First-principles data

ordered CdSn0.5Si0.5P2 (No. 82), carriers: electrons; HSE06 with spin-orbit coupling where it matters, at 300 K; HSE06 electron DOS mass 0.15 m_e
magnesium scandium sulfide thiospinel; r²SCAN+rVV10; theoretical E_gap 2.0 eV [experiment: band gap = 3.0 eV (powder, 300 K, optical)]
BBi3O9Te (No. 173); MPB, on r²SCAN with the gap of HSE06; shortest wavelength with anomalous dispersion in a waveguide 678 nm
HfW2O8 (C2/c); HSE06; theoretical direct gap Eg^dir 5.05 eV
cerium platinum antimonide Ce3Pt3Sb4 (No. 220); r²SCAN+rVV10; bulk modulus B 109 GPa
LiMg3Pb2 intermetallic (No. 72), (011) facet; r²SCAN; electron work function 4.0 eV
LaMg3Ir intermetallic (No. 11), (10-1) facet; r²SCAN; electron work function 3.1 eV
As14MoO24 (No. 1); HSE06; theoretical direct gap Eg^dir 4.49 eV; D_calc 3.34 g/cm^3; energy above the lowest-energy combination of other phases 72 meV atom⁻¹
indium tin telluride InSnTe2 (No. 166); r²SCAN+rVV10; ħω_p,a 4.59 eV; unscreened plasma frequency along b 4.59 eV; plasma frequency ωp along c 4.91 eV; largest principal value of the plasma frequency tensor 4.91 eV
copper nickel oxide Cu2NiO3 (No. 59), temperature: 300, grain: 1; Boltzmann equation in r²SCAN+U (remark: without scattering by spins); average lattice thermal conductivity at room temperature from the Boltzmann transport equation with r2SCAN+U 20.42 W/(m·K); lowest directional κL at room temperature (r2SCAN+U, phonon BTE) 15.62 W/(m·K); r2SCAN+U Boltzmann-transport phonon thermal conductivity anisotropy factor (highest/lowest direction) at room temperature 1.63; direction-averaged κL for 1 nm grains at room temperature from the r²SCAN+U phonon BTE 1.59 W/(m·K)
scandium cobalt telluride Sc4CoTe (No. 62); r²SCAN+rVV10; shear elastic modulus 39 GPa; E-modulus 99 GPa
half-Heusler AlLiSi; r²SCAN; maximum directional lattice thermal conductivity at room temperature from the Boltzmann transport equation with r2SCAN 20.45 W/(m·K)
dysprosium platinum oxide Dy2Pt2O7 (No. 227); PBE0; ε∞ 5.63; min. optical phonon freq. (Γ point) 75 cm⁻¹; highest zone-centre vibrational frequency including the LO shift 732 cm⁻¹
orthorhombic CaHfO3 (Pnma), temperature: 300; Boltzmann equation in the hybrid HSE06; direction-averaged lattice thermal conductivity κ_lat at room temperature from the HSE06 phonon BTE 4.78 W/(m·K); lowest directional lattice thermal conductivity at room temperature from the Boltzmann transport equation with HSE06 4.30 W/(m·K); κph anisotropy ratio (max/min, 300 K, HSE06-BTE) 1.20; mean frequency-normalised phonon linewidth at room temperature from HSE06 Boltzmann transport 2.41 %; ratio of coherences' conductivity κC to total lattice thermal conductivity at room temperature (Boltzmann equation, HSE06) 10.39 %
Ta4Ru intermetallic (No. 87); the Boltzmann equation for a metal (on r²SCAN's electron-phonon coupling, with PBEsol's spin-orbit correction); electron λ_mfp (300 K, r2SCAN, any SOC correction applied) 9.7 nm; phonon-limited electrical resistivity at room temperature (r2SCAN, including any spin-orbit correction) 13.61 micro-ohm cm; r2SCAN resistivity of a square wire of width 8 nm at room temperature, including any spin-orbit correction 20.8 micro-ohm cm; τ_Drude(300 K) 14.09 fs; resistivity along the most resistive direction divided by that along the least resistive (r²SCAN, any spin-orbit correction included) 1.61; minimum over directions of the phonon-limited resistivity ρ at room temperature (r2SCAN, with SOC correction if any) 10.17 micro-ohm cm
GaLa3OS5 (No. 62); r²SCAN; shear elastic modulus 41 GPa; E-modulus 105 GPa